ferroelectric orthorhombic hafnia (-2.4% (001) biaxial strain) was studied in RPBE, where its theoretical smallest valence-to-conduction band gap at the same k-point equals 4.468 eV. In experiments on unstrained HfO2 (phase not stated), the smallest direct gap is 5.9 eV. Co (cobalt) (Fd-3m) was studied in LDA, where its highest spin moment of any atom equals 1.648 μ_B. As measured, Co (P63/mmc) has an ordered moment of 1.71 μB (powder, for Co). Al4Cu2Ni3Pt (P3m1) was studied in PW91, where its theoretical VBM–CBM gap equals 0.0 eV. Within BLYP+D3(BJ), KLaO6Sn2 (P4/mmm) (+1.5% (110) biaxial strain, out-of-plane dimension fixed) is found to have a strain energy Es of 6.445 meV/atom and a half-trace of the in-plane stress tensor (compression negative) of 4.717 GPa. Within r2SCAN, a two-dimensional (2D) nanosheet of ZrTe2 (zirconium ditelluride) is found to have a WF of 4.9 eV. Within LDA, CoGe (cobalt monogermanide) (Pm-3m) is found to have a V/N of 12 Å³ per atom. Within AM05, MgPbSSe (R3m) is found to have a reciprocal of the direction-averaged inverse hole effective mass of 0.287 mₑ. ordered GeS0.5Se0.5 (R-3m) was studied in PBE, where its heat of formation equals -0.2 eV per atom. Within LDA, O6ScY3 (R3) (+1% (10-10) biaxial strain, out-of-plane dimension fixed) (remark: doubtful) is found to have a reciprocal of the direction-averaged inverse hole effective mass of 2.788 mₑ. Within PBEsol, Fe2LaO6Sr (P4/mmm) (uniaxial [001] strain of +2%, laterally clamped) is found to have a mean nearest-neighbour distance of 2.067 Å, a shortest La–neighbor distance in the first coordination shell of 2.664 Å and a distance from lanthanum to the furthest atom in its first coordination sphere of 2.689 Å. ordered In0.25Ga0.75Sb (Amm2) (under 1 GPa pressure) was studied in r2SCAN, where its a-axis lattice constant equals 4.385 Å, its unit-cell edge length b equals 8.775 Å, its cell length c equals 12.40 Å, its density equals 5.643 g/cm³, its mean nearest-neighbour distance equals 2.661 Å and its shortest In–neighbor distance in the first coordination shell equals 2.757 Å. AuGaTe2 (P-3m1) was studied in LDA, where its D(E) averaged from about 0.2 eV below to about 0.2 eV above EF equals 0.455 states/eV per atom and its average electron speed at the Fermi level equals 7.193 10⁵ m/s. Fe2CoPd5 (P4/mmm) (+1.5% biaxial strain in the (100) plane, other dimensions held) was studied in PBEsol, where its D(E) averaged from about 0.2 eV below to about 0.2 eV above EF equals 0.725 states/eV per atom, its spin polarization around the Fermi energy equals -56.48 %, its highest spin moment of any atom equals 3.144 μ_B and its half-trace of the in-plane stress tensor (compression negative) equals 6.434 GPa. Within PBE, NbO5Ta (Pm) (-1% (010) biaxial strain) is found to have a V/N of 14 Å³ per atom. Within PBE+D3(BJ), ordered W0.5Mo0.5Se2 (Pmmn) (-0.5% (010) biaxial strain) (remark: doubtful: the k-points may have missed a band edge, or a crossing of bands) is found to have an electron band mass of 0.73 mₑ. cubic perovskite cesium cadmium fluoride (Pm-3m) (uniaxial [110] strain of +2%, laterally clamped) was studied in PBEsol, where its min. optical phonon freq. at Γ (imag. as negative) equals 69.78 cm⁻¹.